{"formula": "BiSbSe3", "case": "two-dimensional (2D) nanosheet, +3% in-plane biaxial strain", "xc": "SCAN", "electron affinity [eV]": 5.5}
{"formula": "BiAsSeTe2", "sg": "R3m", "case": "with the lattice vectors of BiSbSeTe2", "xc": "PBE+D3(BJ)", "lowest optical phonon at the zone centre (negative if imaginary) [cm⁻¹]": 37.67}
{"formula": "CdZnCl4", "case": "sheet, on the lattice of MgZnCl4", "xc": "DFT-PBEsol", "mean distance to the nearest neighbour [Å]": 2.465, "height between the outermost atoms [Å]": 2.956, "mean distance from the Cd site to its 6 nearest neighbours [Å]": 2.579}
{"formula": "delafossite CuRhO2", "sg": "R-3m", "case": "strained +0.75% in shear between [0001] and [1-100]", "xc": "DFT-r2SCAN", "remark": "doubtful", "hole mass (harmonic mean over directions) [m_e]": 2.098}
{"formula": "Zn3CS", "sg": "R32", "xc": "rev-vdW-DF2", "volume [Å³ per atom]": 16}
{"formula": "LiNbO3-type magnesium titanate", "sg": "R3c", "xc": "rigid-ion Morse (force field)", "shear modulus (Hill average) [GPa]": 103.7, "Young's modulus (Hill average) [GPa]": 264.2, "elastic constant C11 [GPa]": 344.7, "elastic constant C12 [GPa]": 127.0, "elastic constant C13 [GPa]": 119.3, "elastic constant C33 [GPa]": 333.1}
{"formula": "TiGa3", "sg": "Pm-3m", "xc": "DFT-PBEsol", "volume [Å³ per atom]": 15, "measured": "TiGa3 (I4/mmm): volume = 15.67 Å³/atom (diffraction)"}
{"formula": "MgZn3Se4", "sg": "Pm-3m", "xc": "DFT (LDA)", "remark": "doubtful", "density of states within about 0.2 eV of the Fermi level [states/eV per atom]": 0.243}